Calculated properties

willemite-II Si3N4 was studied in AM05, where its volume equals 9.7 Å³/atom. Experiment gives Si3N4 (P63/m) a volume of 10.40 Å³/atom (295 K, diffraction).
Within DFT (PBEsol), 27R-SiC in R3m (uniaxially strained by +1.5% along [0001]) is found to have a lattice constant a of 3.074 Å, a lattice constant c of 69.02 Å, a density of 3.182 g/cm³, a mean distance to the nearest neighbour of 1.888 Å, a shortest distance from C to its first shell of neighbours of 1.887 Å and a longest distance from C to its first shell of neighbours of 1.915 Å. When unstrained SiC (27R, R3m) is measured, a = 3.08, c = 68 Å and the density is 3.21 g/cm³.
S1 Se1 Sn1 in Cc was studied in GLLB-SC, where its calculated band gap equals 2.91 eV. In the lab, S1 Se1 Sn1 (alloy, P-3m1) shows a band gap of 1.59 eV (nanostructure, diffuse reflectance).
SiPCl in P1 (+1.6% uniaxial strain along [001]) was studied in PBE+D3(BJ) (remark: doubtful: it relaxed to a cell whose proportions differ from the given one's by over 8%), where its hole mass (harmonic mean over directions) equals 0.361 m_e, its energy relative to the unstrained cell equals 1.583 meV/atom and its uniaxial stress, positive in tension equals 1.346 GPa.
Within DFT (PBEsol), Cd2 S1 Se1 in Pm (-1.5% strain along the [100] axis, no transverse cell relaxation) is found to have a mean electron effective mass of 0.08 m_e.
Within DFT (r2SCAN), α-SnCN2H5I3 in Amm2 is found to have a volume of 21.7 Å³/atom. Measurements on SnCN2H5I3 (Amm2) find a volume of 21.13 Å³/atom (340 K, diffraction).
Al1 Ga5 P6 in P3m1 was studied in DFT (PBEsol), where its formation energy equals -0.43 eV/atom.
c-BN was studied in DFT (PBE), where its bulk modulus equals 372 GPa. When BN (F-43m) is measured, the bulk modulus is 369 GPa (cubic).
Within DFT (PBEsol), Al2 Ga1 In5 N8 in Cm (biaxially strained by -3.6% in the (001) plane) is found to have a mean electron effective mass of 0.11 m_e.
Within DFT (PBE), Co3 Pd1 Si4 in R3 (remark: doubtful: it includes the strain energy of another functional's geometry) is found to have a formation energy of -0.46 eV/atom.
Ga1 In1 N2 in P3m1 was studied in GLLB-SC, where its mean electron effective mass equals 0.08 m_e.
Within DFT (PBEsol), Ge1 O5 Sr1 Ti1 in P2_1/c (biaxially strained by -1.2% in the (001) plane) is found to have a longest distance from Sr to its first shell of neighbours of 2.626 Å and a strain normal to the (001) plane of 0.869 %.
Ge1 O6 Si2 in C222 was studied in DFT (PBE) (remark: doubtful), where its hole mass (harmonic mean over directions) equals 2.854 m_e.
spinel Ge3N4 was studied in DFT (PBE), where its volume equals 10.3 Å³/atom.
6H-GeC (initial structure: P63mc, variant 1) was studied in GFN1-xTB (tight binding), where its volume equals 12.4 Å³/atom.
Co3NiFe4 in Im-3m (-3% uniaxial strain along [001]) was studied in DFT (PBE), where its volume equals 11.5 Å³/atom.
α-Sn in Fd-3m was studied in PET-OMAD-S (machine-learned potential), where its bulk modulus equals 42 GPa. In experiments on it, the bulk modulus is 42.5 GPa (semiconducting form).
Mg3CdZn2S6 in P3m1 was studied in DFT (PBEsol), where its mean electron effective mass equals 0.19 m_e.
Within hybrid DFT (HSE06), Ge3Si5 in P3m1 is found to have a calculated band gap of 0.97 eV.
CoNi2Al3 in P4/mmm (+2% biaxial strain in the (001) plane, other dimensions held) was studied in DFT (r2SCAN), where its density of states within about 0.4 eV of the Fermi level equals 0.417 states/eV per atom, its spin polarisation near the Fermi level equals 5.63 % and its largest spin moment on one atom equals 0.774 μB.
Within AM05, Hf1 O3 Sr1 in Imma (uniaxially strained by -1% along [100]) is found to have a calculated smallest direct gap of 4.006 eV. Experimentally, Hf1 O3 Sr1 (Pnma) has a band gap of 6.1 eV (film, spectroscopic ellipsometry).
KMoAsCl2 in P-6m2 (on the lattice of KTiAsCl2) was studied in DFT (r2SCAN), where its calculated band gap equals 0.00 eV.
Within DFT (PBE), Nb9Fe2Ni2Si in I4/mcm is found to have a volume of 15.8 Å³/atom.
Within PET-OMat-S (machine-learned potential), Co2 Hg9 K1 in P6/mmm (uniaxially strained by +2% along [1-100]) is found to have an energy relative to the unstrained cell of 0.810 meV/atom and a uniaxial stress, positive in tension of 0.457 GPa.
Al1 B3 N4 in Amm2 (at 1 GPa) was studied in rVV10, where its longest distance from N to its first shell of neighbours equals 1.668 Å and its change in volume equals -2.610 %.
AgCuMn2Sb2 in P-4m2 (-0.75% biaxial strain in the (001) plane) was studied in DFT (PBE), where its density of states within about 0.2 eV of the Fermi level equals 0.470 states/eV per atom and its largest spin moment on one atom equals 3.790 μB.
Si3 Sn2 in R3m (lattice fixed to that of Ge2Si3) was studied in DFT (PBE), where its density of states within about 0.2 eV of the Fermi level equals 0.137 states/eV per atom.
Within PBE+U, K9TiFe2F18 in P-3m1 is found to have a formation energy of -3.06 eV/atom.
Within DFT (PBE), Al1 In2 P1 Sb2 in I-4m2 (remark: doubtful: it includes the strain energy of another functional's geometry) is found to have a formation energy of -0.15 eV/atom.
Within DFT (r2SCAN), Ni1 Zn1 Zr6 in Pm-3 is found to have a density of states within about 0.2 eV of the Fermi level of 1.186 states/eV per atom.
SrCdAsCl in Pmm2 was studied in SevenNet-l3i5+D3(BJ) (machine-learned potential) (remark: doubtful), where its bulk modulus equals 51 GPa.
Nb1 O4 Y1 in Cmmm was studied in DFT (PBE), where its hole mass (harmonic mean over directions) equals 2.299 m_e.